Computed values

1. ordered Sc0.5Al0.5N (space group P3m1): GGA-PBE volume 10.0 Å³/atom
2. B2 TiCu (space group Pm-3m), initialized in the CsCl-type phase: SevenNet-0 (machine-learned potential) volume 14.6 Å³/atom [measured: TiCu (P4/mmm): volume = 14.08 Å³/atom (diffraction)]